Simulation summary

Experiment gives unstrained CdO (rocksalt, Fm-3m) a highest zone-centre phonon of 262 cm⁻¹ (infrared measurements). At the LAK level, zincblende cadmium oxide (+0.75% biaxial strain in the (001) plane) (remark: doubtful: the differences between the cells may be largely numerical noise or rounding; without LO-TO splitting) shows a highest optical phonon frequency at Γ of 343 cm^-1. According to DFT (PBEsol), B2NP in R3m (+2.4% uniaxial strain along [0001], other dimensions held) (remark: without LO-TO splitting) has a highest optical phonon frequency at Γ of 929 cm^-1. According to DFT (PBE), KSn2AsBr2 in P-6m2 (remark: without LO-TO splitting) has a highest optical phonon frequency at Γ of 152 cm^-1. According to DFT (PBEsol), PbSi3C4 in Pmm2 (remark: without LO-TO splitting) has a highest optical phonon frequency at Γ of 837 cm^-1.